Simulation summary

With DFT (LDA), we obtain for body-centered cubic strontium (+0.75% biaxial strain in the (111) plane) a N(E) within ~0.2 eV of E<sub>F</sub> of 1.007 states/eV per atom, a mean Fermi velocity ⟨v<sub>F</sub>⟩ of 3.228 10⁵ m/s, a strain energy E<sub>s</sub> of 0.588 meV atom⁻¹ and a mean biaxial stress (tension positive) of 0.275 GPa.
With DFT (LDA), we obtain for orthorhombic Fe<sub>3</sub>Pt (#65) (on the lattice of Fe3Ni) a N(E) within ~0.2 eV of E<sub>F</sub> of 1.026 states/eV per atom, a mean Fermi velocity ⟨v<sub>F</sub>⟩ of 3.538 10⁵ m/s, a near-E<sub>F</sub> spin polarization of 7.55 % and a largest atomic spin magnetic moment of 2.177 μ_B. Measurements on unstrained Fe3Pt (Pm-3m) find an ordered moment of 2.7 μB (for Fe).
With DFT (PBEsol), we obtain for trigonal Mo<sub>2</sub>Ru<sub>3</sub> (#156) (+0.75% uniaxial strain along [0001]) a N(E) within ~0.2 eV of E<sub>F</sub> of 0.911 states/eV per atom, a strain energy E<sub>s</sub> of 1.137 meV atom⁻¹ and a uniaxial stress (tension positive) of 3.552 GPa.
Calculations on ScNi2 (Fd-3m) (-2% uniaxial strain along [001]) with r2SCAN+rVV10 yield a N(E) within ~0.2 eV of E<sub>F</sub> of 0.672 states/eV per atom, a strain energy E<sub>s</sub> of 2.341 meV atom⁻¹ and a uniaxial stress (tension positive) of -2.740 GPa.